First-principles data

Task: estimate the r2SCAN+rVV10 with HSE06 band edges result for In_Zn in wurtzite ZnTe (remark: further charges may be stable).
Answer: E(+/-) - E_VBM 1.69 eV and E_CBM - E(+/-) 0.65 eV

Q: What does r2SCAN+rVV10 with HSE06 band edges give for F_Se in orthorhombic Cu₂CdSiTe₂Se₂ (Fmm2, orthorhombic) (in the growth that favours it most)?
A: The ΔHf (EF = E_VBM + Eg/2) is 1.75 eV.

Task: estimate the r²SCAN result for the (001) surface of Zn2SnSiP4 (I-4) (ending in half a plane of P over ZnSi, from the bulk band edges).
Answer: IP 5.87 eV

Task: estimate the r²SCAN result for the (001) surface of LaPt2Si2 (P4/nmm) (ending in La over Pt).
Answer: WF 2.53 eV

Task: estimate the r²SCAN result for a (010)-oriented surface of monoclinic Cu₂CdGeSeS₃ (Cm, monoclinic) (top layer a half layer of CuS, then CuS, from the bulk band edges).
Answer: IP 5.64 eV

Experimentally, TiS2 (C2/m) has a volume of 39.12 Å³/atom (diffraction).
Q: What does r²SCAN give for c-TiS₂?
A: The cell volume per atom is 19.7 Å³/atom.

Q: What does r²SCAN give for a (001)-oriented surface of tetragonal Sm₉Ga₄ (I4/m, tetragonal) (top layer Sm₉Ga₄, then Sm₉Ga₄)?
A: The WF is 3.28 eV.

Task: estimate the r²SCAN result for Ti on Si's site next to a vacancy of Si in 4H-SiC (P63mc) (remark: Ti_Si–v_Si(0) can rearrange into a lower defect; Ti_Si–v_Si can rearrange into a lower defect; v_Si can rearrange into a lower defect).
Answer: binding energy Eb for (Ti_Si–Va_Si)× from Ti_Si× + Va_Si× (> 0 is attractive) -0.04 eV

Task: estimate the RPA+ on r2SCAN's orbitals result for interstitial Mn (Mnᵢ) diffusion in polar orthorhombic HfO₂ (neutral, unpaired electrons: 1) (remark: If the spin changes on the way, to 3 unpaired electrons, the barrier in r2SCAN could be as low as 1.61 eV; If the spin changes on the way, to 3 unpaired electrons, the barrier in HSE06 could be as low as 1.47 eV; this method missed its lab check).
Answer: barrier height for migration in the [0 0 1] direction 2.50 eV

Q: What does r2SCAN+rVV10 with HSE06 band edges give for Ca_Cs in anti-CdCl2-type Cs₂O (in the growth that favours it most)?
A: The E_f(q = +1, EF = E_VBM) is -0.65 eV, the E_f(q = 0, EF = E_VBM) is 1.04 eV and the E_f(q = -1, EF = E_VBM) is 3.97 eV.

Task: estimate the r2SCAN with HSE06 band edges result for Va_Y in rhombohedral Y₆WO₁₂ (R3̄, rhombohedral) (in the growth that favours it most).
Answer: ΔHf (EF = E_VBM + Eg/2) 3.61 eV

Task: estimate the r2SCAN+rVV10 with HSE06 band edges result for Sr_Rb in monoclinic Rb₃Tl₂I₅ (C2/m, monoclinic) (site 4i at 0.2 0 0.8, in the growth that favours it most) (remark: further charges may be stable).
Answer: ΔHf (EF = E_VBM + Eg/2) -0.05 eV

Q: What does r²SCAN give for a (100)-oriented surface of B2 TbZn (top layer Tb, then Zn and, on the other side, top layer Zn, then Tb)?
A: The averaged surface energy E_surf is 1.36 J/m^2 and the isotropic part of the mean tensile surface stress is 1.1 N/m.

Task: estimate the HSE result for N_S in monoclinic TbHo₃S₆ (P2₁/m, monoclinic) (site 2e at 0.4 0.25 0.56) (remark: further charges may be stable; 4f levels left out).
Answer: E(0/-) - E_VBM 0.14 eV and E_CBM - E(0/-) 1.75 eV

Q: What does HSE give for interstitial Li (Liᵢ) diffusion in tetragonal SrTiO₃ (+1 charge state)?
A: The three-dimensional migration energy is 0.80 eV.

Q: What does HSE give for a (110)-oriented surface of tetragonal Cu₂BeGeTe₄ (I4̄, tetragonal) (top layer CuBeTe₂, then CuGeTe₂, from the bulk band edges)?
A: The electron affinity χ is 5.03 eV.